crystal, space group, system, experimental value, functional, remark, result
CuOTeY, "P3m1, trigonal", -, -, MACE-MPA-0 (machine-learned potential), -, Voigt–Reuss–Hill shear modulus 17.87 GPa; VRH-averaged elastic modulus E 48.87 GPa; C11 112.7 GPa; C12 67.77 GPa; C13 27.84 GPa; C33 93.74 GPa
Na5LiC6, Imm2, "(010) surface, 6.1 Å film", -, PBEsol, -, ionization potential 4.65 eV
β-Ga2O3, C2/m, "(001) surface, 16.9 Å film", "bulk Ga2O3 (β, monoclinic, C2/m): smallest direct gap = 4.76 eV", r2SCAN+D3(BJ), -, calculated lowest direct band-gap energy E_dir 1.773 eV
B₄Cr₃Mo, "Amm2, orthorhombic", "neutral V_Cr defect (site 2 of 2), pure-element reservoirs, 24-atom supercell", -, LDA, doubtful: it includes the strain energy of another functional's geometry, defect formation energy 2.82 eV
molybdenum diphosphide(100), "C2/m, monoclinic", film thickness 7.4 Å, -, PBE, -, avg. NN distance rNN 2.420 Å; slab thickness d between the centres of the outermost atoms 5.630 Å; shortest interatomic distance d_min 2.283 Å
boron subphosphide, "R-3m, rhombohedral", "neutral V_B defect (next to 6 B), calculated in a cell of 28 atoms", undoped B6P (R-3m): band gap = 3.35 eV, MS2, -, calculated widest DOS gap near the Fermi level EF 0.854 eV; calculated energy gap between occupied and unoccupied states 0.000 eV
AlB2-type yttrium diboride(11-20), "P6/mmm, hexagonal", film thickness 11.5 Å, -, r2SCAN, -, average DOS within approximately ±0.2 eV of the Fermi level 0.358 states/eV per atom
S₂Se₂TiZr, "P-3m1, trigonal", "P_Se defect, 25% P doping", -, PBE+D3(BJ), -, a-axis length 3.547 Å; c lattice constant 11.37 Å; average nearest-neighbor distance at the 3-coordinate dopant site 2.468 Å; change in average atomic volume -2.751 %
CIn, "Fm-3m, cubic", "neutral Bᵢ defect, calculated in a cell of 32 atoms", -, rev-vdW-DF2, -, average DOS within approximately ±0.4 eV of the Fermi level 0.489 states/eV per atom
Co₃Fe₄Ni₃Pd₂, "P321, trigonal", -, -, PBE, -, average DOS within approximately ±0.4 eV of the Fermi level 1.024 states/eV per atom; spin polarization ratio near the Fermi energy -66.46 %; max. atomic spin moment ms 2.769 Bohr magnetons; ΔE_mix vs. P-6m2 NiFe₂Co and P-6m2 NiPd₂Co -24.65 meV/atom
lutetium sulfide(0001), "R-3c, rhombohedral", film thickness 9.0 Å, -, r2SCAN+D4, -, electron affinity (EA) 4.59 eV
C₂Zr₃(0001), "R-3c, rhombohedral", film thickness 10.7 Å, -, r2SCAN, -, calculated bandgap 0.00 eV
GeO₈Si₃, "P3, trigonal", -, -, MACE-MPA-0+D3(BJ) (machine-learned potential), -, formation enthalpy -2.67 eV per atom
PbSb₂Sn(11-20), "R3m, rhombohedral", film thickness 4.1 Å, -, LDA, -, γ_surf 0.39 J m⁻²
tungsten mononitride, "P6₃/mmc, hexagonal", -, WN (phase not stated): density = 15940 kg/m³, PBEsol, -, a-axis length 2.823 Å; c lattice constant 5.749 Å; crystal density 16.55 g/cm³; avg. NN distance rNN 2.173 Å; shortest interatomic distance d_min 2.173 Å
α-bismuth(III) selenide, -, -, "formation enthalpy = -33.9 kcal/mol (298 K, free-energy function of solid estimated, Knudsen effusion)", PET-OMAD-S+D3(BJ) (machine-learned potential), -, formation enthalpy -0.39 eV per atom
SSe₃Sn₂, "P2/m, monoclinic", "Sb_Sn defect (site 3 of 4), 12.5% Sb doping", -, PBE+D3(BJ), doubtful, net spin magnetisation per cell 0.334 Bohr magnetons; max. atomic spin moment ms 0.043 Bohr magnetons
Br₂MnS₂Ti, "Pmm2, orthorhombic", "2D form, 2-layer", -, rev-vdW-DF2, -, average DOS within approximately ±0.2 eV of the Fermi level 0.638 states/eV per atom; spin polarization ratio near the Fermi energy -4.77 %; max. atomic spin moment ms 3.585 Bohr magnetons
Al₃As₂In₃Sb₄, "Cm, monoclinic", -, -, PBE, -, formation enthalpy -0.15 eV per atom
SiYb(001), "Cmcm, orthorhombic", film thickness 9.6 Å, -, r2SCAN+rVV10, -, vacuum work function 3.58 eV
BST50, "I4mm, tetragonal", -, -, PBEsol, -, cell volume per atom 12.3 Å3/atom
InLa₆Mg, "Cm, monoclinic", -, -, PET-OMAD-S (machine-learned potential), -, formation enthalpy -0.22 eV per atom
NbSiC2, P3m1, -, -, PBE, -, average DOS within approximately ±0.4 eV of the Fermi level 0.292 states/eV per atom
BaSr, "Pm-3m, cubic", "K_Ba defect, 1 out of 16", -, MACE-MPA-0 (machine-learned potential), -, ΔE_sub 0.34 eV
CuPt-ordered GaInSb₂(11-20), "R3m, rhombohedral", film thickness 8.9 Å, -, PBEsol, -, γ_surf 0.46 J m⁻²
Al₆Cu, "C2/m, monoclinic", "neutral Cu_Al defect (site 3 of 3), 35-atom supercell, Al-rich conditions", -, PET-MAD-S 1.6 (machine-learned potential), -, defect formation energy 0.08 eV
monoclinic indium germanate(110), -, film thickness 15.9 Å, -, PBE, -, γ_surf 0.77 J m⁻²
Cl₂Cu₂P₂W, -, "neutral V_P defect in a sheet, pure-element reservoirs, 28-atom supercell", -, r2SCAN+rVV10, doubtful: it includes the strain energy of another functional's geometry, defect formation energy 1.61 eV
ferroferric oxide, "F-43m, cubic", "Al_Fe defect (site 1 of 3), 1 out of 12", -, r2SCAN, -, average DOS within approximately ±0.4 eV of the Fermi level 0.387 states/eV per atom; spin polarization ratio near the Fermi energy -86.41 %; net spin magnetisation per cell 31 Bohr magnetons; max. atomic spin moment ms 3.692 Bohr magnetons
FeMnNi₂, "P4/mmm, tetragonal", -, -, PBEsol, doubtful: it relaxed to a cell whose proportions differ from the given one's by over 8%, average DOS within approximately ±0.4 eV of the Fermi level 1.191 states/eV per atom; spin polarization ratio near the Fermi energy 18.52 %; max. atomic spin moment ms 2.578 Bohr magnetons
AlAsGaP, "Pm, monoclinic", -, -, PET-OMAD-S (machine-learned potential), -, transverse elastic wave velocity in the polycrystal 3.192 km/s; Debye temperature ΘD from the average sound velocity 380.2 K
Mo₃Se₈Ta, "Cm, monoclinic", "2D form, 1 monolayer", -, r2SCAN+D3(BJ), -, avg. NN distance rNN 2.534 Å; distance between the outermost atomic planes 3.338 Å; a-axis length 3.354 Å; b 11.61 Å